Simulation summary

rhombohedral KScTl2I6 in R3, rhombohedral, Te at the I position (site 1 of 2), 1 in 18 / r2SCAN meta-GGA / a 8.482 angstrom / c-axis lattice parameter 21.69 angstrom / mean dopant–nearest-neighbour distance 2.865 angstrom / volume change per atom -0.611 %
trigonal Y3AuZn2 in P-3m1, trigonal / r2SCAN meta-GGA / a 5.045 angstrom / c-axis lattice parameter 6.198 angstrom / density 7.225 g/cc / mean distance to the closest neighbouring atom 3.037 angstrom / smallest interatomic separation 3.021 angstrom
cubic V3P in Pm-3n, cubic / r2SCAN meta-GGA / a 4.600 angstrom
trigonal RhCu3Al6 in P3m1, trigonal / r2SCAN meta-GGA / a 4.137 angstrom / c-axis lattice parameter 9.979 angstrom
orthorhombic YbAuIn2 in Cmcm, orthorhombic / r2SCAN meta-GGA / a 4.550 angstrom / c-axis lattice parameter 7.570 angstrom / density 10.74 g/cc / mean distance to the closest neighbouring atom 2.888 angstrom / mean separation ⟨d⟩ between gold and its 9 closest neighbors 2.958 angstrom; vs experiment: a = 4.559, b = 10.764, c = 7.552 Å (diffraction, on the paper's own axes)
tetragonal SnInO4 in I-4m2, tetragonal, Ge at the Sn position, 1 in 5 / r2SCAN meta-GGA / a 4.018 angstrom / c-axis lattice parameter 10.44 angstrom / average of the 6 shortest interatomic distances from the doping site 1.893 angstrom / volume change per atom -2.466 %
monoclinic RbLiMoO4 in Cc, monoclinic, Pd at the Li position, 1 in 4 / r2SCAN meta-GGA / a 9.822 angstrom / unit-cell parameter b 5.759 angstrom / c-axis lattice parameter 9.982 angstrom / average of the 4 shortest interatomic distances from the doping site 2.292 angstrom / volume change per atom 1.078 %
cubic ZrCu2Ga in Fm-3m, cubic / r2SCAN meta-GGA / a 6.180 angstrom / density 8.105 g/cc / mean distance to the closest neighbouring atom 2.676 angstrom / smallest interatomic separation 2.676 angstrom
brookite TiO2 in Pbca, orthorhombic / r2SCAN meta-GGA / a 5.151 angstrom / unit-cell parameter b 9.195 angstrom / c-axis lattice parameter 5.458 angstrom / density 4.104 g/cc / mean distance to the closest neighbouring atom 1.889 angstrom / smallest interatomic separation 1.871 angstrom; vs experiment: a = 9.19 Å (oP24, on the paper's own axes), density 4.17 g/cm³ (brookite, given as relative density)
famatinite-type Cu3AsSe4, Ag at the Cu position (site 2 of 2), 1 in 12 / r2SCAN meta-GGA / a 5.586 angstrom / c-axis lattice parameter 11.16 angstrom / average of the 4 shortest interatomic distances from the doping site 2.577 angstrom / volume change per atom 1.717 %
TiSi7C8 in Cm, N substituting for C (site 6 of 8), 1 in 16 / r2SCAN meta-GGA / a 21.20 angstrom / unit-cell parameter b 3.088 angstrom / c-axis lattice parameter 5.363 angstrom / average of the 4 shortest interatomic distances from the doping site 1.925 angstrom / volume change per atom -0.569 %
A-type La2O3 / r2SCAN meta-GGA / a 3.936 angstrom / c-axis lattice parameter 6.125 angstrom; vs experiment: a = 3.937, c = 6.13 Å (hexagonal)
FeGe5N6O3 in P1, close pair / HSE06 hybrid DFT / a 7.525 angstrom / unit-cell parameter b 7.587 angstrom / c-axis lattice parameter 7.805 angstrom / shortest Fe···Fe pair distance d_min 3.140 angstrom
Ga2AlP2As in Pmm2, Ge substituting for Al (next to 2 As and 2 P), 1 in 4 / r2SCAN meta-GGA / a 3.930 angstrom / unit-cell parameter b 3.906 angstrom / c-axis lattice parameter 16.57 angstrom / average of the 4 shortest interatomic distances from the doping site 2.445 angstrom / volume change per atom 0.268 %
orthorhombic ScNiZn4 in Pmma, orthorhombic, Mn at the Sc position, 1 in 4 / r2SCAN meta-GGA / a 7.422 angstrom / unit-cell parameter b 3.726 angstrom / c-axis lattice parameter 6.432 angstrom / mean dopant–nearest-neighbour distance 2.487 angstrom / volume change per atom -1.156 %
trirutile MgTa2O6, Zr at the Ta position, 1 in 8 / r2SCAN meta-GGA / a 4.741 angstrom / c-axis lattice parameter 9.254 angstrom / average of the 6 shortest interatomic distances from the doping site 2.084 angstrom / volume change per atom 1.397 %
orthorhombic MgZn2O3 in C2221, orthorhombic, Cu at the Mg position, 1 in 8 / r2SCAN meta-GGA / a 4.481 angstrom / unit-cell parameter b 13.76 angstrom / c-axis lattice parameter 4.587 angstrom / average of the 4 shortest interatomic distances from the doping site 1.973 angstrom / volume change per atom -0.164 %
tetragonal TaNb2MoCo8 in P-4m2, tetragonal, Zr at the Nb position, 1 in 4 / DFT (PBEsol) / a 4.694 angstrom / c-axis lattice parameter 6.639 angstrom / average of the 16 shortest interatomic distances from the doping site 2.815 angstrom / volume change per atom 0.975 %
La2Ni4SbAs3 in P-4m2 / r2SCAN meta-GGA / a 4.297 angstrom / c-axis lattice parameter 9.655 angstrom
HfMoSn2Se8, Ga at the Sn position in a sheet, 1 in 6 / r2SCAN meta-GGA (remark: doubtful: the cells may differ in a second way, such as a distortion that only some of them made, so their differences needn't come from the stated change) / a 7.407 angstrom / unit-cell parameter b 13.34 angstrom / thickness d from the bottommost to the topmost atom 3.451 angstrom / relative change in area per atom -0.401 %
BeZn4Te5 in R3m, Li substituting for Zn (site 3 of 4), 1 in 16 / r2SCAN meta-GGA / a 4.249 angstrom / c-axis lattice parameter 52.50 angstrom / average of the 4 shortest interatomic distances from the doping site 2.653 angstrom / volume change per atom -0.164 %
tetragonal CdSn4Se5 in I4/mmm, tetragonal / r2SCAN meta-GGA / a 4.238 angstrom / c-axis lattice parameter 29.79 angstrom / density 6.096 g/cc / mean distance to the closest neighbouring atom 2.823 angstrom / smallest interatomic separation 2.758 angstrom
Sr5As3H in P63/mcm / r2SCAN meta-GGA / a 8.967 angstrom / c-axis lattice parameter 7.130 angstrom; vs experiment: a = 8.917, c = 7.302 Å
Zr3AlC2 MAX phase, Sn at the Al position, 1 in 6 / r2SCAN meta-GGA / a 3.341 angstrom / c-axis lattice parameter 19.93 angstrom / average of the 12 shortest interatomic distances from the doping site 3.215 angstrom / volume change per atom 0.350 %
Au5Ag4 in I4/mmm, Ga substituting for Au (next to 4 Ag and 8 Au), 1 in 15 / r2SCAN meta-GGA / a 8.677 angstrom / c-axis lattice parameter 4.150 angstrom / average of the 12 shortest interatomic distances from the doping site 2.893 angstrom / volume change per atom -0.050 %
hexagonal Sc6FeTe2 in P-62m, hexagonal / DFT (PBEsol) / a 7.613 angstrom / c-axis lattice parameter 3.737 angstrom; vs experiment: a = 7.683 Å (polycrystal, 295 K, powder X-ray diffraction)
Y2SnN in P63/mmc, C substituting for N, 1 in 8 / r2SCAN meta-GGA / a 3.558 angstrom / c-axis lattice parameter 15.31 angstrom / average of the 6 shortest interatomic distances from the doping site 2.455 angstrom / volume change per atom 0.891 %
trigonal La2Pd6B in P-3m1, trigonal / r2SCAN meta-GGA / a 5.861 angstrom / c-axis lattice parameter 5.364 angstrom / density 9.646 g/cc / mean distance to the closest neighbouring atom 2.340 angstrom / smallest interatomic separation 2.170 angstrom
antifluorite Mg2Ge, Li at the Mg position, 1 in 32 / r2SCAN meta-GGA / a 6.363 angstrom / average of the 4 shortest interatomic distances from the doping site 2.778 angstrom / volume change per atom -0.165 %
K2TaNbO6 in Imm2, Na substituting for K, 1 in 8 / r2SCAN meta-GGA / a 5.662 angstrom / unit-cell parameter b 7.957 angstrom / c-axis lattice parameter 5.676 angstrom / average of the 12 shortest interatomic distances from the doping site 2.816 angstrom / volume change per atom -0.478 %
hexagonal ThCd2 in P6/mmm, hexagonal / r2SCAN meta-GGA / a 5.062 angstrom / c-axis lattice parameter 3.438 angstrom / density 9.946 g/cc / mean distance to the closest neighbouring atom 3.078 angstrom / smallest interatomic separation 2.922 angstrom; vs experiment: a = 5.005, c = 3.514 Å (AlB2 type)
monoclinic Ba2ZnBi2 in C2/c, monoclinic, In at the Zn position, 1 in 6 / r2SCAN meta-GGA / a 10.30 angstrom / unit-cell parameter b 14.50 angstrom / c-axis lattice parameter 7.219 angstrom / average of the 4 shortest interatomic distances from the doping site 3.000 angstrom / volume change per atom 1.286 %